Calculated properties

clinopyroxene CaFeGe2O6 by r2SCAN+U -> max. atomic moment 3.48 μ_B, μ0M 0.00 T, min(E_non-FM) − EFM -3 meV per magnetic atom; vs experimental value: ordered moment 4.4 μB (for Fe, 4 K, neutron powder diffraction)
tetragonal Be1 N4 Si2 Zn1 (I-4, no. 82) by Boltzmann equation in r2SCAN -> proportion of κL due to wave-like phonon tunnelling at 300 K (Boltzmann equation, r2SCAN) 0.23 %, lattice thermal conductivity anisotropy κ_max/κ_min at 300 K (r2SCAN) 1.25, κ_lat along the lowest-conductivity axis (T = 300 K, r²SCAN) 48.91 W/mK, r2SCAN average phonon linewidth-to-frequency ratio at 300 K 0.4 %, BTE-calculated mean phonon thermal conductivity κph at 300 K using the r²SCAN functional 53.07 W/mK
chalcopyrite lithium aluminum telluride(110) surface by r2SCAN -> ionisation energy 5.96 eV
hexagonal Bi1 Sc2 Se1(10-10) surface (P-6m2, no. 187) by r2SCAN+rVV10 -> surface energy σ 0.93 J/m2
Ca(N3)2 (Fddd) by r2SCAN -> theoretical Kane parameter Ep for the transition across the lowest direct bandgap 0.01 eV
hexagonal lanthanum oxide by HSE06 -> theoretical band-gap energy 5.29 eV; vs experimental value: band gap 5.4 eV
trigonal Cr1 Er1 O6 Te1 (P-31c, no. 163) by Boltzmann equation in r2SCAN+U -> wave-like tunneling fraction of the lattice thermal conductivity at 300 K from the Boltzmann transport equation with r2SCAN+U 2.38 %, mean relative phonon linewidth at 300 K (BTE, r2SCAN+U) 0.75 %
monoclinic Ni1 Pd1 Si2(110) surface (P2_1/m, no. 11), no spin by r2SCAN -> work function Φ 4.65 eV
stannite copper zinc germanium sulfide (I-42m, no. 121) by AMSET without the carriers' screening of phonons (r2SCAN's bands fitted to HSE06's, with spin-orbit coupling) -> AMSET-calculated electron mobility μe at 600 K 127 cm² V⁻¹ s⁻¹, n-type PF_max at 600 K calculated with AMSET 10.3 μW/(cm K²), AMSET thermopower at n = 10¹⁹ cm⁻³ and T = 600 K -236 μV K⁻¹, maximum n-type thermoelectric figure of merit at 600 K for an assumed κL 0.39, μe (AMSET, 600 K, second-best axis) 126 cm² V⁻¹ s⁻¹, intrinsic electron–polar-phonon scattering rate at 600 K 45.7 per ps
hexagonal Ge2 La1 Rh3 (P6_3/mmc, no. 194) by r2SCAN -> net spin moment 0.00 μ_B/atom
trigonal ordered Cd0.25Zn0.75O (P3m1, no. 156) by r2SCAN -> lattice contribution to the thermal conductivity along a at 300 K (Boltzmann transport, r2SCAN functional) 15.33 W/mK, r2SCAN lattice thermal conductivity κL in the b direction at 300 K from the phonon Boltzmann equation 15.33 W/mK, c-axis lattice thermal conductivity at 300 K from the Boltzmann transport equation with r2SCAN 7.17 W/mK, MFP below which phonons contribute 50% of κ_lat at 300 K (r²SCAN, BTE) 29.8 nm, isotopically pure average lattice thermal conductivity at 300 K (r2SCAN, BTE) 13.37 W/mK, four-phonon scattering fraction for heat-carrying modes at 300 K from the Boltzmann transport equation with r2SCAN 16.0 %
SrSCl (Immm) by phonons at Γ and the response to a field (r2SCAN+U) -> static dielectric constant εs (AMSET input) 6.5, effective POP energy 29 meV
MgGa2PbAs4 (I-42m) by r2SCAN+rVV10 -> net spin moment 0.00 μ_B/atom
orthorhombic Ca3 Ge2 O7 (Cmc2_1, no. 36) by HSE06 -> theoretical band-gap energy 4.53 eV
TeSO4 (Cc), (11-1) surface, another cut by r2SCAN+rVV10 (remark: may be polar) -> surface energy σ 0.67 J/m2
tetragonal Al2 C1 Te1 (I-42d, no. 122) by r2SCAN+rVV10 -> theoretical band-gap energy 1.04 eV
orthorhombic Ge1 In3 Sr4 (Amm2, no. 38) by r2SCAN -> degree of current spin polarization (negative when minority-spin dominated) 0.00 %, minimum directional plasma frequency 0.28 eV, maximum directional plasma frequency ωp,max 0.67 eV, ρ0λ 489.2 10⁻¹⁶ Ω m², ρλ along the best axis 326.3 10⁻¹⁶ Ω m², ρλ along the worst axis 921.8 10⁻¹⁶ Ω m²
Ba2LaO3 (Immm), (103) surface by r2SCAN -> work function Φ 2.71 eV
orthorhombic Ca2 Se4 Sn1 (Cmmm, no. 65) by r2SCAN+rVV10 -> mean atomic volume 28.2 Å³/atom
tetragonal Pd1 Th2 (I4/mcm, no. 140) by r2SCAN -> net spin moment 0.00 μ_B/atom
trigonal Li2 O9 Ti4 (P-3c1, no. 165) by r2SCAN -> electron band mass 3.66 m_0
orthorhombic Ba2 Ge5 Pt3(321) surface (Ibam, no. 72) by r2SCAN -> surface energy σ 0.78 J/m2
orthorhombic Hf2 N1 Zn1(150) surface (Cmcm, no. 63) by r2SCAN -> work function Φ 3.56 eV
monoclinic In1 O9 Ta3 (P2_1/m, no. 11) by r2SCAN -> calculated density 8.49 g/cm³, formation energy with respect to competing phases 55 meV per atom, cohesive energy (E_coh) 6.81 eV atom⁻¹